[HSE06] orthorhombic Zn(OH)F (Pnma): computed E_gap = 5.13 eV; vs observed: Zn(OH)F (Pna21): optical gap = 3.25 eV (298 K, indirect transition assumed, UV-Vis Tauc plot)
[HSE06] monoclinic Li7MgScHf6N12 (C2): computed E_gap = 2.25 eV
[HSE06] tetragonal Ag2BeSiSe4 (I-4): computed E_gap = 2.48 eV
[HSE06] hexagonal SrGa4O7 (P6_3/m): computed E_gap = 4.81 eV
[r²SCAN] monoclinic Co4GeP3 (Pm): computed E_gap = 0.00 eV
[r²SCAN] trigonal TiBe2C2 (P-3m1): computed E_gap = 0.00 eV
[HSE06] cubic Hf3GeO8 (P-43m): computed E_gap = 6.12 eV
[optB86b-vdW] monoclinic In5O5(OH)Cl4 (P2_1/m): computed E_gap = 2.27 eV
[HSE06] BiVO3 (R3c): computed E_gap = 2.25 eV
[HSE06] Be7HgPo4Te4 (C2): computed E_gap = 2.29 eV
[HSE06] cubic CdSc2Te4 (Fd-3m): computed E_gap = 0.52 eV
[r²SCAN] Hf2TaNbC4 (Imma): computed E_gap = 0.00 eV
[HSE06] rhombohedral BN: computed E_gap = 5.44 eV; vs observed: optical gap = 5.95 eV (3-layer polytype, 8 K, micro-photoluminescence)
[HSE06] triclinic Cs11InNb4Te4S12 (P1): computed E_gap = 2.34 eV
[HSE06] triclinic TlSrPb2SnV3O12 (P-1): computed E_gap = 3.31 eV
[HSE06] monoclinic K2Zn3H8 (P2_1/c): computed E_gap = 4.70 eV
[r²SCAN] rock-salt ScS (Fm-3m): computed E_gap = 0.00 eV; vs observed: band gap = 0 eV (metallic, no gap)
[HSE06] MgF2 (P2/m): computed E_gap = 9.23 eV; vs observed: MgF2 (P42/mnm): band gap = 12.2 eV
[DD-RSH-CAM with spin-orbit coupling] CsBe4As3 (P4/mmm): computed E_gap = 1.12 eV
[HSE06] monoclinic Bi2CdO4 (C2/m): computed E_gap = 2.70 eV
[HSE06+D3] rhombohedral Th2SiTe2 (R-3m): computed E_gap = 0.00 eV
[G0W0 with spin-orbit coupling] monoclinic CsTlI4 (P2_1/c): computed E_gap = 2.62 eV
[HSE06] rhombohedral ordered CaTe0.5Se0.5 (R-3m): computed E_gap = 2.30 eV
[r²SCAN] tetragonal Ta2Os (I4/mmm): computed E_gap = 0.00 eV
[HSE06 with spin-orbit coupling] orthorhombic AgHg2BS4 (Pmn2_1): computed E_gap = 1.63 eV
[r²SCAN] orthorhombic HfGe4O10 (Pnnm): computed E_gap = 3.74 eV
[GW (G0W0@r²SCAN)] spinel Lu2CdSe4, start: r²SCAN: computed E_gap = 2.02 eV
[HSE06] tetragonal Na3LiBa4Te4F4 (P-42m): computed E_gap = 3.57 eV
[an optimally tuned hybrid with spin-orbit coupling] trigonal BaTiTeO6 (P312): computed E_gap = 5.03 eV
[HSE06] tetragonal FeAl2Te4 (I-4): computed E_gap = 2.13 eV
[HSE06] tetragonal BaLa2ZnSe4S (I4/mcm): computed E_gap = 1.90 eV
[HSE06] AgVMoTeO8 (P2/c): computed E_gap = 3.11 eV